Cr23C6 (Fm-3m): theory against experiment

### Formation energy
| source | value | notes |
|---|---|---|
| LDA | -0.147 eV/atom | calculated |
| optB86b-vdW | -0.117 eV/atom | calculated |
| HSE06 | 0.775 eV/atom | calculated |
| PBE+D3 | -0.104 eV/atom | calculated |
| PBE0 | 0.195 eV/atom | calculated |
| LAK | 0.208 eV/atom | calculated |
| PBEsol | -0.141 eV/atom | calculated |
| PET-OMat-S (machine-learned potential) | -0.112 eV/atom | calculated |
| optB88-vdW | -0.09 eV/atom | calculated |
| PBE | -0.079 eV/atom | calculated |
| RPBE | -0.04 eV/atom | calculated |
| SevenNet-l3i5 (machine-learned potential) | -0.187 eV/atom | calculated |
| r²SCAN | 0.092 eV/atom | calculated |
| r²SCAN+D3 | 0.072 eV/atom | calculated |
| experiment | -87.2 kcal/mol, or -0.13 eV/atom | formation enthalpy, 298 K |
| experiment | -328.4 kJ/mol, or -0.1174 eV/atom | formation enthalpy, cubic, 298 K |
| experiment | -328.44 kJ/mol, or -0.11738 eV/atom | formation enthalpy, 298 K |
| experiment | -341 kJ/mol, or -0.122 eV/atom | formation enthalpy, 298.15 K, oxygen-saturated carbide, third-law CO equilibrium |

### Band gap
| source | value | notes |
|---|---|---|
| HSE06 | 0.00 eV | calculated |
| r²SCAN | 0.00 eV | calculated |
| optB88-vdW | 0.00 eV | calculated |
| HSEsol | 0.00 eV | calculated |
| revTPSS | 0.00 eV | calculated |
| r²SCAN+D4 | 0.00 eV | calculated |
| vdW-DF-cx | 0.00 eV | calculated |
| LDA | 0.00 eV | calculated |
| PBE | 0.00 eV | calculated |
| PBEsol | 0.00 eV | calculated |
| rVV10 | 0.00 eV | calculated |
| BEEF-vdW | 0.00 eV | calculated |
| BLYP | 0.00 eV | calculated |
| PBE0 | 0.53 eV | calculated |
| experiment | 0 eV | metallic, no gap |

### Volume
| source | value | notes |
|---|---|---|
| LDA | 9.55 Å³/atom | calculated |
| HSE06 | 12.04 Å³/atom | calculated |
| r²SCAN | 10.61 Å³/atom | calculated |
| LAK | 11.75 Å³/atom | calculated |
| PBE | 10.1 Å³/atom | calculated |
| PBE0 | 12 Å³/atom | calculated |
| r²SCAN+D3 | 10.21 Å³/atom | calculated |
| BEEF-vdW | 10.15 Å³/atom | calculated |
| revTPSS | 9.87 Å³/atom | calculated |
| rVV10 | 10.27 Å³/atom | calculated |
| optB86b-vdW | 9.95 Å³/atom | calculated |
| PBEsol | 9.79 Å³/atom | calculated |
| vdW-DF-cx | 9.85 Å³/atom | calculated |
| OFR2 | 9.89 Å³/atom | calculated |
| experiment | 10.41 Å³/atom | diffraction |